First-principles data

Task: estimate the DFT (LDA) result for IrCoRhAl4 in Amm2 (+2% biaxial strain in the (001) plane).
Answer: N(E) within ~0.2 eV of E_F 0.472 states/eV per atom

Task: estimate the DFT-PBEsol result for CdIn2SiO6 in R-3.
Answer: mean atomic volume 11 A^3/atom

Q: What does DFT-r2SCAN give for In5As2Sb3 in R-3m?
A: The formation energy is -0.1 eV per atom.

Task: estimate the PET-OMat-S (machine-learned potential) result for MoFeIrGe in R3m.
Answer: mean atomic volume 14 A^3/atom

Task: estimate the DFT-r2SCAN result for Pb5Se4Te in P-3m1.
Answer: hole conductivity effective mass (directional harmonic mean) 0.645 mₑ

Task: estimate the DFT-r2SCAN result for LiCd2GaS4 in I-4 (+1.5% biaxial strain in the (001) plane).
Answer: hole conductivity effective mass (directional harmonic mean) 0.595 mₑ, strain energy per atom 1.810 meV/atom and average in-plane stress (tensile positive) 0.892 GPa

Task: estimate the PBE0-1/3 result for H4CdO2F2 in C2/m.
Answer: calculated energy gap 7.5 eV

Q: What does DFT-PBEsol give for RuCu3Ga5 in I-4m2?
A: The mean atomic volume is 15 A^3/atom.

Q: What does r2SCAN+D3(BJ) give for tantalum disulphide (TaS2) in R-3m?
A: The mean atomic volume is 20 A^3/atom.
Experiment gives TaS2 (Fmm2) a volume of 35.06 Å³/atom (diffraction).

Task: estimate the DFT-PBEsol result for Nb5Mo3 in P4/mmm (at 15 GPa).
Answer: 589 nm reflectivity 59.53 %, n(589 nm) 3.251, extinction coefficient at 589 nm 3.750, n(193 nm) 0.977 and extinction coefficient at 193 nm 2.998

Task: estimate the DFT-PBEsol result for Co2NiSn in P4/mmm (remark: doubtful: it relaxed to a cell whose proportions differ from the given one's by over 8%).
Answer: longitudinal sound velocity v_l (polycrystalline) 5.582 km s⁻¹, v_t (polycrystal) 2.919 km s⁻¹ and Debye temperature from elastic wave velocities 419.9 K

Task: estimate the CHGNet 0.3.0 (machine-learned potential) result for ZnPbTi4N2 in P-6m2 (+1.6% biaxial strain in the (0001) plane).
Answer: strain energy per atom 4.509 meV/atom and average in-plane stress (tensile positive) 2.788 GPa